compound  space group  system  method  remark  result  measured
Mo₃Si₄Ti₃  Amm2, no. 38  -  optB86b-vdW  doubtful: it includes the strain energy of another functional's geometry  formation energy from the elements -0.59 eV/atom  -
InGa3N4  Amm2  +2% biaxial strain in the (001) plane, other dimensions held  DD-r2SCANH  -  theoretical E_g^dir 1.725 eV  In0.25Ga0.75N (alloy, wurtzite, P63mc): band gap 2.71 eV (film, spectroscopic ellipsometry)